Calculations on O4TaTi [P-4m2, No. 115] (at 4.5 GPa) with SevenNet-0 (machine-learned potential) yield a volume per atom of 10 A^3/atom.
In experiments on unstrained Ta2O5 (Pmmm), the volume is 12.73 Å³/atom (diffraction). Calculations on Ta2O5 [Pmm2] (-2% biaxial strain in the (001) plane) with DFT (r2SCAN) yield a volume per atom of 12 A^3/atom.
When unstrained Co3Sn2S2 (R-3m) is measured, the volume is 15.54 Å³/atom (diffraction). Calculations on Co3Sn2S2 [R-3m] (-0.5% biaxial strain in the (0001) plane) with DFT (PBE) yield a volume per atom of 16 A^3/atom.
Experiment gives Co (P63/mmc) a volume of 11.07 Å³/atom (diffraction). With DFT (PBE), we obtain for hcp cobalt metal a volume per atom of 11 A^3/atom.